Formula  Symmetry  System  Theory  Remark  Result  lab value
Al5GaSb6  Pmm2, orthorhombic  -  DFT (PBEsol)  -  ρ_calc 4.429 g cm⁻³; mean NN distance 2.664 angstrom; a-axis lattice constant 4.361 angstrom; cell parameter along the b axis 13.08 angstrom; c-axis length 6.146 angstrom; mean Sb-site bond distance (CN = 4) 2.667 angstrom  -
LiCs2SbI6  Fm-3m, cubic  under biaxial strain of +0.75% in the (001) plane  DFT (PBEsol)  -  ρ_calc 4.642 g cm⁻³; mean NN distance 3.176 angstrom; min. Li–1NN distance 2.883 angstrom; longest Li–X distance (X = first-shell neighbor) 2.947 angstrom; relative change in the (001) interplanar spacing -0.514 %  -
Zn2Cd3S5  I4/mmm, tetragonal  -  DFT (PBEsol)  -  ρ_calc 5.717 g cm⁻³; mean NN distance 2.580 angstrom; a-axis lattice constant 3.732 angstrom; c-axis length 26.20 angstrom; mean Cd-site bond distance (CN = 6) 2.647 angstrom  -
Al (aluminium)  -  -  DFT-LDA  -  ρ_calc 2.820 g cm⁻³; mean NN distance 2.822 angstrom; a-axis lattice constant 3.991 angstrom; mean Al-site bond distance (CN = 12) 2.822 angstrom  density 2.7 g/cm³ (fcc), a = 4.049 Å (298 K)
Cu2Pt  P-3m1, trigonal  -  r2SCAN meta-GGA  -  ρ_calc 13.67 g cm⁻³; mean NN distance 2.552 angstrom; a-axis lattice constant 2.676 angstrom; c-axis length 6.310 angstrom; mean Pt-site bond distance (CN = 12) 2.673 angstrom  -
MgCu2-type Ni2Sc  -  under biaxial strain of +0.5% in the (001) plane  DFT (PBEsol)  -  ρ_calc 6.790 g cm⁻³; mean NN distance 2.543 angstrom; min. Ni–1NN distance 2.408 angstrom; longest Ni–X distance (X = first-shell neighbor) 2.421 angstrom; relative change in the (001) interplanar spacing -0.562 %  -
RuSi2  Fm-3m, cubic  -  DFT-LDA  -  ρ_calc 5.929 g cm⁻³; mean NN distance 2.427 angstrom; a-axis lattice constant 5.606 angstrom; mean Ru-site bond distance (CN = 8) 2.427 angstrom  -
smithsonite (zinc(II) carbonate)  R-3c, rhombohedral  -  DFT (PBE)  -  ρ_calc 4.244 g cm⁻³; mean NN distance 1.468 angstrom; a-axis lattice constant 4.720 angstrom; c-axis length 15.26 angstrom; mean Zn-site bond distance (CN = 6) 2.145 angstrom  density 4.4 g/cm³ (298 K), a = 4.653, c = 15.025 Å (calcite type (smithsonite), 299 K, X-ray diffraction)
BiNa2PO6  R-3, rhombohedral  -  DFT (PBEsol)  -  ρ_calc 5.938 g cm⁻³; mean NN distance 1.877 angstrom; a-axis lattice constant 5.377 angstrom; c-axis length 12.80 angstrom; mean P-site bond distance (CN = 6) 1.733 angstrom  -
metacinnabar (mercuric sulfide)  -  -  DFT (PBEsol)  doubtful  ρ_calc 7.546 g cm⁻³  density 7.712 g/cm³ (sphalerite, 298 K, X-ray density)
Sn2CGe  P-4m2  -  DFT (PBEsol)  -  ρ_calc 6.219 g cm⁻³; mean NN distance 2.376 angstrom; a-axis lattice constant 3.933 angstrom; c-axis length 11.12 angstrom; mean first-shell distance at the Sn site 2.366 angstrom  -
W3Nb3Co7  R3m  -  DFT (PBEsol)  -  ρ_calc 12.44 g cm⁻³; mean NN distance 2.482 angstrom; a-axis lattice constant 4.742 angstrom; c-axis length 25.55 angstrom; mean first-shell distance at the Nb site 2.816 angstrom  -
Hf3Si3As8  Imm2, orthorhombic  -  r2SCAN meta-GGA  -  ρ_calc 6.515 g cm⁻³; mean NN distance 2.465 angstrom; a-axis lattice constant 7.394 angstrom; cell parameter along the b axis 8.044 angstrom; c-axis length 10.45 angstrom; mean first-shell distance at the As site 2.593 angstrom  -
Nb3MoSi4  Pm  -  DFT (PBE)  -  ρ_calc 6.622 g cm⁻³; mean NN distance 2.533 angstrom; a-axis lattice constant 4.949 angstrom; cell parameter along the b axis 3.942 angstrom; c-axis length 6.260 angstrom; conventional unit-cell parameter β 90.76 deg  -
MoRuHfN3  I4mm, tetragonal  -  DFT (PBEsol)  -  ρ_calc 10.87 g cm⁻³; mean NN distance 2.029 angstrom; a-axis lattice constant 3.124 angstrom; c-axis length 13.08 angstrom; mean Ru-site bond distance (CN = 6) 2.215 angstrom  -
Sn2Cu5Pd  Pmm2, orthorhombic  -  DFT (PBE)  -  ρ_calc 9.186 g cm⁻³; mean NN distance 2.674 angstrom; a-axis lattice constant 4.406 angstrom; cell parameter along the b axis 5.591 angstrom; c-axis length 4.854 angstrom; mean Cu-site bond distance (CN = 12) 2.756 angstrom  -
KSbF6  P42/mcm  -  DFT (PBEsol)  -  ρ_calc 3.378 g cm⁻³; mean NN distance 1.995 angstrom; a-axis lattice constant 5.246 angstrom; c-axis length 9.818 angstrom; mean Sb-site bond distance (CN = 6) 1.908 angstrom  a = 5.16, c = 10.07 Å (single crystal, single-crystal X-ray diffraction); KSbF6 (cubic, Ia-3): density 3.457 g/cm³
HgZnSe2  P3m1  -  DFT (PBEsol)  -  ρ_calc 6.880 g cm⁻³; mean NN distance 2.503 angstrom; a-axis lattice constant 4.145 angstrom; c-axis length 6.876 angstrom; mean Se-site bond distance (CN = 4) 2.556 angstrom  -
CaTiO3 (calcium titanium oxide)  P4mm, tetragonal  -  DFT (PBE)  -  ρ_calc 3.543 g cm⁻³; mean NN distance 1.963 angstrom; a-axis lattice constant 3.771 angstrom; c-axis length 4.481 angstrom; mean Ca-site bond distance (CN = 4) 2.367 angstrom  CaTiO3 (orthorhombic, Pnma): density 4.1 g/cm³
Hg3Sb2  Pn-3m, cubic  -  r2SCAN meta-GGA  -  ρ_calc 8.818 g cm⁻³; mean NN distance 2.957 angstrom; a-axis lattice constant 6.828 angstrom; mean Hg-site bond distance (CN = 4) 2.957 angstrom  -
Re2SSe2Te  P3m1  -  rev-vdW-DF2  -  ρ_calc 9.253 g cm⁻³; mean NN distance 2.517 angstrom; a-axis lattice constant 3.324 angstrom; c-axis length 12.94 angstrom; mean Re-site bond distance (CN = 6) 2.553 angstrom  -
Ga2Ca  Fd-3m, cubic  -  r2SCAN meta-GGA  -  ρ_calc 4.878 g cm⁻³; mean NN distance 2.946 angstrom; a-axis lattice constant 7.878 angstrom; mean Ga-site bond distance (CN = 6) 2.785 angstrom  -
In2NSe  R-3m, rhombohedral  -  DFT (PBE)  -  ρ_calc 7.187 g cm⁻³; mean NN distance 2.570 angstrom; a-axis lattice constant 3.699 angstrom; c-axis length 18.87 angstrom; mean Se-site bond distance (CN = 6) 2.853 angstrom  -
B1 scandium monophosphide  -  -  DFT (PBE)  -  ρ_calc 3.358 g cm⁻³; mean NN distance 2.658 angstrom; a-axis lattice constant 5.316 angstrom; mean P-site bond distance (CN = 6) 2.658 angstrom  density 3.365 g/cm³ (NaCl type, powder, x-ray density), a = 5.312 Å (NaCl type)